With DFT (PBEsol), we obtain for Sr4CaB3PN5 (space group Pm, #6) (middle pair) (remark: doubtful: the cells may differ in a second way, such as a distortion that only some of them made, so their differences needn't come from the stated change) an energy change ΔE on forming the pair from isolated defects of -1.240 eV.
With CAM-B3LYP, we obtain for Ca2Zn2P3 (space group P-1, #2) a calculated widest band gap in the vicinity of the Fermi level of 4.138 eV and a calculated HOMO-LUMO gap of 4.138 eV.
Calculations on a neutral oxygen interstitial (O(i)) in CaMgNiGe2 (space group I-4m2, #119) (25-atom supercell, referenced to the pure elements) with DFT (PBEsol) yield an E_form of -2.16 eV.
Calculations on sodium incorporated on the lutetium sublattice (Na(Lu)) in zircon-type LuVO4 (substituted fraction x = 1/6) with HSE06 hybrid DFT (remark: doubtful: it includes the strain energy of another functional's geometry) yield a ΔE_sub of 11.37 eV.
With r2SCAN meta-GGA, we obtain for Fe2Co3Pt5(110) surface (space group P4/mmm, #123) (5.7 Å slab) an average DOS within approximately ±0.2 eV of the Fermi level of 0.744 states/eV per atom, a DOS spin polarization near EF of -65.13 % and a largest local magnetic moment (spin contribution) of 3.465 Bohr magnetons.
With DFT (PBEsol), we obtain for LaRh2P2 (space group P4/nmm, #129) an average DOS within approximately ±0.2 eV of the Fermi level of 0.545 states/eV per atom.
With HISS, we obtain for a film with its surfaces parallel to the (110) planes of BaInTaO5 (thickness: approx. 11 Å, indexing: ordered cell, substitution: Pb for outermost Ba) an EA of 2.92 eV.
With DFT (PBEsol), we obtain for a neutral Au-on-In antisite in AuIn (space group P21/m) (24-atom cell) (remark: doubtful: it relaxed to a cell whose proportions differ from the given one's by over 8%) an average DOS within approximately ±0.4 eV of the Fermi level of 0.322 states/eV per atom.
Calculations on the (110) surface of RbLiZnO2 (space group C2/m) (12.7 Å film) with r2SCAN meta-GGA yield an EA of 1.33 eV.
With r2SCAN meta-GGA, we obtain for Na2TlPO4 (space group I-42m, #121) a calculated electronic band gap of 4.02 eV.
With DFT (PBEsol), we obtain for a neutral C interstitial in Zr8C3N2 (space group C2/m) (26-atom cell) an average DOS within approximately ±0.4 eV of the Fermi level of 0.341 states/eV per atom.
Calculations on Pd4CoNi3Ge4 (space group I-42m, #121) with DFT (PBEsol) yield an average DOS within approximately ±0.4 eV of the Fermi level of 0.296 states/eV per atom and a mixing energy relative to PdNiGe and PdCoGe in the P4/nmm structure of -17.64 meV per atom.
Calculations on FePt2Ni (space group P4/mmm, #123) with r2SCAN meta-GGA yield an average DOS within approximately ±0.4 eV of the Fermi level of 0.647 states/eV per atom, a DOS spin polarization near EF of -56.83 % and a largest local magnetic moment (spin contribution) of 3.417 Bohr magnetons.
Calculations on LaSeO3F (space group P21/m, #11) with HISS yield a calculated Eg (direct) of 6.594 eV.
With MACE-MPA-0 (machine-learned potential), we obtain for selenium incorporated on the sulfur sublattice (SeS) (site 1 of 2) in BaCu2SnS4 (space group P3121, #152) (substituted fraction x = 1/12) a ΔE_sub of 0.14 eV.
With r2SCAN meta-GGA, we obtain for Te substituting for Sc in scheelite-type ScVO4 (space group I41/a) (1 in 10) an a of 4.867 Å, a c lattice constant of 10.64 Å, an average distance from the dopant site to its 8 nearest neighbors of 2.259 Å and a ΔV_atom/V_atom of 0.837 %.
Calculations on TiOCl (space group Pmmn) with rev-vdW-DF2 yield a cell volume per atom of 16.1 Å³/atom. In experiments on it, the volume is 17.06 Å³/atom (diffraction).
Calculations on a neutral vacancy on the tantalum sublattice (VTa) (next to 6 Se) in TaWSSe3 (space group P3m1, #156) (36-atom host supercell) with r2SCAN meta-GGA yield an average DOS within approximately ±0.4 eV of the Fermi level of 0.306 states/eV per atom.
With DFT (PBEsol), we obtain for Lu substituting for Ag in α′-Ag3In (space group Pm-3m) (1 in 24) (remark: doubtful) a ΔE_sub of -0.65 eV.
With r2SCAN+D3(BJ)-ATM, we obtain for silicon incorporated on the carbon sublattice (SiC) in Hf2CN (space group R3m, #160) (substituted fraction x = 1/7) a ΔE_sub of 2.27 eV.
With r2SCAN meta-GGA, we obtain for ZrNbMo2Cr4C4 (space group I4mm, #107) a bulk modulus B0 of 270 GPa.
With BLYP, we obtain for Zn2In3MnS8 (space group R-3m, #166) an average DOS within approximately ±0.4 eV of the Fermi level of 0.169 states/eV per atom, a DOS spin polarization near EF of 72.33 % and a largest local magnetic moment (spin contribution) of 3.694 Bohr magnetons.
Calculations on Ti3Fe2Al (space group P4/mmm, #123) with EAM (force field) (remark: doubtful: it relaxed to a cell whose proportions differ from the given one's by over 8%) yield a lowest Γ-point phonon frequency excluding acoustic modes (imaginary reported as negative) of 101.9 cm^-1.
Calculations on Zn substituting for Ga in Y2Ir3Ga (space group R-3m) (1 in 4) with r2SCAN meta-GGA yield an average DOS within approximately ±0.4 eV of the Fermi level of 0.607 states/eV per atom.